Computed values

Mo3S4Se2 (space group Cm, no. 8) (under 6 GPa) was studied in GFN1-xTB (tight binding), where its volume per atom equals 16.8 Å^3/atom.
Within sX-LDA, C10HgMn2O10 (space group P-1, no. 2) (under 4.5 GPa) is found to have a calculated band gap of 3.21 eV.
Within HISS, Y5O7 (space group C2/m, no. 12) (+4.5% strain along the [010] axis, no transverse cell relaxation) is found to have a calculated band gap of 0.00 eV.
LiFeBr2I2 (space group C2) was studied in HSEsol (remark: doubtful), where its m_e* equals 7.57 mₑ.
Ge5Si10C (space group P3m1) was studied in PBEsol, where its volume per atom equals 19.7 Å^3/atom.
Ti6IrBi (space group Pm-3) (at 6 GPa) was studied in HSEsol+SOC, where its density of states within about 0.2 eV of the Fermi energy equals 0.536 states/eV per atom.
When CdSnP2 (I-42d) is measured, the band gap is 1.17 eV. Within HSE06, CdSnP2 (cadmium tin phosphide) (space group Pmn2_1, no. 31) (remark: doubtful) is found to have a calculated band gap of 0.21 eV.
Cd5Cu (space group Cmmm, no. 65) (under 2 GPa) was studied in SevenNet-0 (machine-learned potential), where its volume per atom equals 19.5 Å^3/atom.
Pb6S5 (space group C2/m, no. 12) was studied in r²SCAN, where its density of states within about 0.4 eV of the Fermi energy equals 0.148 states/eV per atom.
Within PBEsol, ReCo2Si (space group Fm-3m) (on the lattice of MnCo2Si) is found to have an average distance from each atom to its closest neighbor of 2.408 Å and an average distance from the Re site to its 8 nearest neighbors of 2.408 Å.
Within optB86b-vdW, VCo7 (space group P-6m2, no. 187) (remark: doubtful: it includes the strain energy of another functional's geometry) is found to have a heat of formation of -0.06 eV atom⁻¹.
Ta3W2 (space group I4/mmm, no. 139) was studied in HSE06, where its heat of formation equals -0.08 eV atom⁻¹.
Within SG4, Li2BeSnSe4 (space group I-4, no. 82) is found to have a m_e* of 0.29 mₑ.
Au5Ag (space group P-62m, no. 189) was studied in PET-OMat-S (machine-learned potential), where its volume per atom equals 18.0 Å^3/atom.
WNi3 (space group P2_1/m, no. 11) was studied in r²SCAN, where its calculated band gap equals 0.00 eV.
ZrGa12 (space group Fm-3m, no. 225) was studied in r²SCAN, where its calculated band gap equals 0.00 eV.
AsTe (space group Fm-3m, no. 225) (under uniaxial strain of +0.5% in the [001] direction) was studied in HISS+SOC, where its volume per atom equals 25.1 Å^3/atom.
Within r²SCAN, LuScCu2O2Se2 (space group P4mm, no. 99) (under uniaxial strain of -1.5% in the [110] direction) is found to have an absorption edge at α = 10 μm⁻¹ of 2.335 eV, a reflectivity at 589 nm of 29.19 %, a refractive index n (λ = 589 nm) of 3.342, a k (589 nm) of 0.162, a refractive index n (λ = 193 nm) of 2.495 and a k (193 nm) of 2.119.
Within PBEsol, LaY5Bi6 (space group C2/m) is found to have a volume per atom of 31.1 Å^3/atom.
Within optB88-vdW, ZrVTi2Si4 (space group Pmmm, no. 47) is found to have a density of states within about 0.2 eV of the Fermi energy of 0.561 states/eV per atom.
Experiment gives C19H14F6N2 (P-1) at ambient pressure a volume of 10.38 Å³/atom (90 K, diffraction). Within PET-MAD-S 1.6+D3(BJ) (machine-learned potential), C19H14F6N2 (space group P-1) (at 1 GPa) is found to have a volume per atom of 9.3 Å^3/atom.
Ir4PdNi (space group Amm2, no. 38) was studied in r²SCAN, where its volume per atom equals 13.9 Å^3/atom.
Within PET-MAD-S 1.6 (machine-learned potential), CsRbMgI4 (space group Cmmm, no. 65) is found to have a volume per atom of 45.3 Å^3/atom.
Ta6CoC3S6 (space group C2/m, no. 12) was studied in PBEsol, where its net magnetization equals 0.07 μB per atom.
Within LDA, Y2ScInN4 (space group C2/m, no. 12) is found to have a volume per atom of 12.8 Å^3/atom.
Pd2AuCoSn4 (space group P-3m1, no. 164) was studied in PBEsol+DMFT, where its largest long-lived d-shell local moment in the paramagnetic state equals 0.314 μ_B, its largest instantaneous d-shell magnetic moment equals 1.404 μ_B and its quasi-particle mass in units of the bare band mass equals 1.244.
CaCoPdGe2 (space group I-4m2) was studied in HSE06, where its density of states within about 0.2 eV of the Fermi energy equals 0.344 states/eV per atom, its spin polarisation near the Fermi level equals 5.05 %, its VRH shear modulus G equals 40.83 GPa, its E_VRH equals 106.0 GPa, its elastic constant C11 equals 156.7 GPa and its elastic constant C12 equals 26.35 GPa.
Within r2SCAN+D3(BJ), monoclinic benzene (C6H6) (under 1.5 GPa) (remark: without LO-TO splitting) is found to have an ω_max(Γ) of 3213 cm^-1.
Rh3NiAl4 (space group P4/mmm, no. 123) was studied in AM05, where its volume per atom equals 12.8 Å^3/atom.
Sn2AsTeSe3 (space group C2) was studied in PBEsol, where its density of states within about 0.4 eV of the Fermi energy equals 0.320 states/eV per atom.
Within r²SCAN, CaZrSeO6 (space group P312) (-1.6% biaxial strain in the (11-20) plane) is found to have a volume per atom of 12.7 Å^3/atom.
Sc3IrO6 (space group R-3) was studied in SevenNet-l3i5 (machine-learned potential) (remark: without LO-TO splitting), where its ω_max(Γ) equals 613 cm^-1.